[PBE+D3(BJ)] Ga3AlO6 [Cm], neutral missing Ga atom (site 1 of 3), 30-atom cell: computed width of the largest electronic gap close to EF = 2.451 eV, computed gap between the highest occupied and lowest unoccupied levels = 0.000 eV; vs lab value: Al0.5Ga1.5O3 (alloy, monoclinic beta, C2/m): band gap = 5.15 eV (film, XPS energy loss onset)
[DFT-PBEsol] TiCrO4 [Cmmm], (100)-oriented surface, 6.4 Å film: electronic DOS in a window of about ±0.2 eV centered on the Fermi energy = 0.414 states/eV per atom, spin polarization around the Fermi energy = 100 %, largest on-site spin moment = 1.520 μB
[r2SCAN+D3(BJ)] InGaSe2 [R3m]: unit-cell parameter a = 3.881 Å, c lattice constant = 24.69 Å
[PET-OMat-S+D3(BJ) (machine-learned potential)] WMoSSe3 [P3m1], Sb-for-Mo substitution, 1 in 4: energy of substitution = 4.59 eV
[DFT-PBE] Na4PdPtAs4 [C2/m], (100)-oriented surface, 6.8 Å film: work function Φ = 2.31 eV
[DFT (LDA)] AlGaAs2 [Cm], (010)-oriented surface, 7.9 Å film: VBM depth below vacuum = 5.57 eV
[PBEsol+D3(BJ)] vacancy-ordered double perovskite Cs2SnCl6 [Fm-3m], (110) surface, 3.7 Å film: EA = 3.56 eV
[DFT (r2SCAN)] InGa2Al2Sb2As3 [Cm] (remark: doubtful: it includes the strain energy of another functional's geometry): E_mix (ref. InGa2Al2Sb5 and InGa2Al2As5, both Cm) = 16.85 meV/atom
[DFT (r2SCAN)] 3C-silicon carbide [F-43m], N-for-C substitution, 1 in 16 (remark: doubtful: it includes the strain energy of another functional's geometry): energy of substitution = -0.37 eV
[PBE+D3] CdI2-type tin diselenide (remark: doubtful: it includes the strain energy of another functional's geometry): formation energy from the elements = -0.31 eV per atom; vs lab value: formation enthalpy = -0.41919 eV/atom
[DFT-PBE] Ge2SiC [P3m1], (11-20)-oriented surface, 9.0 Å film: average distance from each atom to its closest neighbor = 2.093 Å, film thickness t from the outermost nuclear positions = 8.391 Å, minimum distance between any two atoms = 1.908 Å
[EAM (force field)] Pd2Au3Ag [C2/m]: lowest zone-center optical phonon frequency (negative if imaginary) = 67.03 cm-1